{"compound": "Li2MnGe", "space_group": "I4/mmm, no. 139", "method": "r²SCAN", "enthalpy of formation [eV atom⁻¹]": -0.17}
{"compound": "RhZrSbSe5", "space_group": "Pm, no. 6", "method": "r²SCAN+rVV10", "average volume per atom [Å³ per atom]": 23.6}
{"compound": "(1 1 2) Ba4Au2BiSb surface", "space_group": "P4/mmm, no. 123", "method": "r²SCAN+rVV10", "surface energy σ [J/m²]": 0.61}
{"compound": "MnP", "space_group": "P6_3/mmc, no. 194", "experimental value": "MnP (phase not stated): formation enthalpy = -96.2 kJ/mol, or -0.499 eV/atom (298 K, relative to red phosphorus)", "method": "r²SCAN", "enthalpy of formation [eV atom⁻¹]": -0.56}
{"compound": "InTaF3", "space_group": "P1, no. 1", "method": "r²SCAN", "density [g/cm3]": 6.65, "E_compound − E_competing phases [meV/atom]": 39, "atomisation energy per atom [eV atom⁻¹]": 5.07, "total density of states (TDOS) at EF [per eV per atom]": 0.12}
{"compound": "In2O3", "space_group": "P-4m2", "experimental value": "In2O3 (R-3c): volume = 12.61 Å³/atom (diffraction)", "method": "r²SCAN+U", "average volume per atom [Å³ per atom]": 14.1}
{"compound": "TeSe2", "space_group": "C2, no. 5", "method": "HSE", "calculated direct gap Eg^dir [eV]": 1.25}
{"compound": "CdPo", "space_group": "P63mc", "system": "(10-12) surface", "method": "r²SCAN", "surface energy σ [J/m²]": 0.29}
{"compound": "Au6AlP3", "space_group": "P-3, no. 147", "method": "r²SCAN+rVV10", "total magnetic moment per atom [μ_B/atom]": 0.00}
{"compound": "YGeN2", "space_group": "Pmm2, no. 25", "method": "r²SCAN", "total magnetic moment per atom [μ_B/atom]": 0.00}
{"compound": "BC8N", "space_group": "Cc", "method": "derived from diffusion Monte Carlo on cohesion (with LDA's fixed nodes) and from the RPA on formation and cohesion (on r²SCAN's orbitals)", "RPA underestimate of E_coh [eV atom⁻¹]": 0.48}
{"compound": "MgAg4", "space_group": "I4/m, no. 87", "method": "r²SCAN+rVV10", "enthalpy of formation [eV atom⁻¹]": -0.09}
{"compound": "NaReO3", "space_group": "P4/mbm, no. 127", "method": "HSE", "average volume per atom [Å³ per atom]": 11.2}
{"compound": "CoIrBe2", "space_group": "Fm-3m, no. 225", "system": "NM calculation", "method": "r²SCAN", "enthalpy of formation [eV atom⁻¹]": -0.40}
{"compound": "In3NbS6", "space_group": "I-4m2", "method": "r²SCAN+rVV10", "enthalpy of formation [eV atom⁻¹]": -0.82}
{"compound": "Mo2(BO3)F3", "space_group": "R32, no. 155", "method": "HSE", "calculated direct gap Eg^dir [eV]": 3.84, "calculated band-gap energy (incl. SOC) [eV]": 3.70}